Q: What does MACE-MPA-0 (machine-learned potential) give for Ge2Bi2SeSTe3 (Cm) (at 8 GPa)?
A: The atomic volume is 25.7 Å³ per atom.

Q: What does DFT-PBEsol give for ordered InP0.5As0.5 (Pmn2_1)?
A: The calculated density is 5.204 g/cm³ and the average nearest-neighbour interatomic distance is 2.568 Å.

Q: What does r²SCAN+rVV10 give for HfTe2 (P-3m1) (at 4 GPa)?
A: The near-Fermi-level density of states (DOS, window half-width ≈ 0.2 eV) is 0.227 states/eV per atom and the average Fermi velocity is 4.922 10⁵ m/s.

Q: What does PET-MAD-S 1.6 (machine-learned potential) give for Sn2Mo2N5F5 (Pm) (remark: without LO-TO splitting)?
A: The ω_max(Γ) is 1084 cm⁻¹.

Task: estimate the DFT-PBEsol result for InGaAl2S5O (P1) (+3% biaxial strain in the (001) plane).
Answer: effective mass of electrons 0.18 m₀

In experiments on BaS3 (P21212), the volume is 24.16 Å³/atom (diffraction).
Task: estimate the DFT-PBE result for BaS3 (P-42_1m).
Answer: atomic volume 25.7 Å³ per atom

Task: estimate the GFN1-xTB (tight binding) result for WS2 (P6_3/mmc) (+3.6% biaxial strain in the (0001) plane, other dimensions held).
Answer: effective mass of electrons 0.53 m₀

Q: What does hybrid DFT (HSE06) give for KRbAl2Ge2O8 (P3) (+1% biaxial strain in the (0001) plane)?
A: The calculated direct gap E_g,dir is 5.396 eV.

Task: estimate the PET-OMat-S (machine-learned potential) result for Fe2CoNi (P4/mmm).
Answer: atomic volume 11.4 Å³ per atom

As measured, Pt3Sn (L1_2, Pm-3m) at ambient pressure has a = 4.01 Å (298 K).
Task: estimate the DFT (r2SCAN) result for L12 Pt3Sn (at 5 GPa).
Answer: unit cell dimension a 4.001 Å, calculated density 18.25 g/cm³, average nearest-neighbour interatomic distance 2.829 Å, minimum first-shell distance around Sn 2.829 Å, distance from tin to the furthest atom in its first coordination sphere 2.829 Å and change in cell volume -2.093 %

Q: What does DFT (LDA) give for ZnGaAlSe4 (I-4)?
A: The calculated direct gap E_g,dir is 1.876 eV.

Q: What does HSE06@PBE give for ordered Ba0.25Ca0.75O (C2/m)?
A: The calculated direct gap E_g,dir is 4.817 eV.